Computed values

rev-vdW-DF2 gives Mo2 Se6 V1 (C2/m, No. 12) an atomic volume of 20.7 A^3/atom.
PET-OMat-S (machine-learned potential) predicts that Ca1 Fe1 Ge2 Ir1 (F222, No. 22) (F222 order) has a v<sub>t</sub> (polycrystal) of 2.577 km s⁻¹ and a Debye temperature from elastic constants of 328.7 K.
r²SCAN predicts that Ir1 Ti5 (P4/mmm, No. 123) has a formation energy from the elements of -0.34 eV atom⁻¹.
r2SCAN+rVV10 gives PdAuSn2 (P-3m1) (at 2 GPa) an atomic volume of 20.7 A^3/atom.
WC gives MnP-type VS (-2.4% biaxial strain in the (010) plane) a density of states N(E) averaged over approximately E<sub>F</sub> ± 0.2 eV of 0.897 states/eV per atom.
r²SCAN gives yttrium gallium garnet (Y<sub>3</sub>Ga<sub>5</sub>O<sub>12</sub>) an atomic volume of 11.6 A^3/atom. As measured, it has a volume of 11.55 Å³/atom (diffraction).
PET-OMat-S (machine-learned potential) gives Hf2 N2 Se1 (P6<sub>3</sub>/mmc, No. 194) an elastic constant C<sub>44</sub> of 80.47 GPa, a Hill-averaged Poisson ratio of 0.299, a longitudinal wave velocity of the polycrystalline aggregate of 5.076 km s⁻¹, a v<sub>t</sub> (polycrystal) of 2.718 km s⁻¹ and a Debye temperature from elastic constants of 366.1 K.
TASK gives H6 Rh1 Y1 (R-3m, No. 166) (-2% uniaxial strain along [0001]) a calculated energy band gap of 1.86 eV.
r²SCAN predicts that Ca1 Mg1 Mo2 N6 (P1, No. 1) (+2% biaxial strain in the (010) plane) has a d<sub>max</sub> from Ca to its first coordination shell of 2.624 Å and a (010) out-of-plane strain of -1.628 %.
GGA-PBEsol predicts that PbCdSe2 (P3m1) (remark: without LO-TO splitting) has a maximum zone-center phonon frequency (no LO-TO splitting) of 180 cm-1.
rMS-RPBEl predicts that Al1 O6 Pb2 Ta1 (P4/mmm, No. 123) (on the lattice of Pb2FeTaO6) has a calculated energy band gap of 1.99 eV.
PBEsol+D3(BJ) gives Cd1 In1 Li1 Se3 (Cm, No. 8) (+1% biaxial strain in the (010) plane) (remark: doubtful) a hole effective mass m<sub>h</sub>* harmonically averaged over directions of 0.386 m_e.
HSE06+D3(BJ) gives C<sub>4</sub>H<sub>3</sub>BrN<sub>2</sub> (P2<sub>1</sub>/c, No. 14) (at 2 GPa) a calculated energy band gap of 4.37 eV.
r²SCAN gives Lu1 Sc1 Si2 (Amm2, No. 38) a v<sub>t</sub> (polycrystal) of 3.493 km s⁻¹ and a Debye temperature from elastic constants of 431.0 K.
HSE gives Ag3 Ca2 Ga1 (R-3m, No. 166) a bulk modulus B<sub>0</sub> of 53 GPa.
HSE gives O6 Ta3 W1 (R3, No. 146) (remark: doubtful: it includes the strain energy of another functional's geometry) a formation energy from the elements of -1.92 eV atom⁻¹.